DFT results

TaV2Co5(100) [I4/mmm], 5.4 Å slab by GGA-PBEsol -> WF 4.57 eV
chalcopyrite MgSiAs2 [I-42d], Sc substituting for Mg, 1 in 16 by r2SCAN meta-GGA (remark: doubtful: the moment doesn't fit the electron count, so bands are partly filled on this k-mesh) -> theoretical maximum gap around the Fermi energy 1.462 eV, theoretical highest occupied to lowest unoccupied eigenvalue gap 0.000 eV; vs observed: undoped MgSiAs2 (I-42d): band gap 1.83 eV
B3N2As [I-4m2], neutral N interstitial, 30-atom cell, from the pure elements by WC (remark: doubtful: it includes the strain energy of another functional's geometry) -> defect formation enthalpy ΔHf 0.96 eV
KAuCdS2(010) [P2/c], 21.4 Å slab by vdW-DF-C09 -> ionization energy 4.84 eV
V3W5 [P4/mmm], Vac_V^{0} defect (site 1 of 2), V-rich limit, 32-atom supercell by GGA-PBEsol -> defect formation enthalpy ΔHf 4.28 eV
rhombohedral perovskite LaNiO3, vanadium substituting for Ni, x_V = 12.5% by HSE06 hybrid DFT (remark: doubtful) -> density of electronic states g(E) within roughly 0.4 eV on either side of the Fermi level 0.000 states/eV per atom
CaZn2Al2 [I4/mmm] by r²SCAN+D4 -> volume 18.8 Å^3/atom
Mo9Pt2Ag [P2/m] by r2SCAN meta-GGA -> length of lattice vector a 5.597 Å, cell parameter along the b axis 3.950 Å, lattice parameter c 8.855 Å